{"formula": "barium orthovanadate (Ba3V2O8)", "sg": "R-3m", "xc": "G0W0 with the Bethe-Salpeter equation (from r2SCAN)", "remark": "estimated for the indirect exciton, with the direct one at 4.22 eV", "computed optical gap E_opt from G_0W_0 plus the Bethe-Salpeter equation [eV]": 4.03, "observed": "band gap = 3.57 eV (powder, UV-vis diffuse reflectance)"}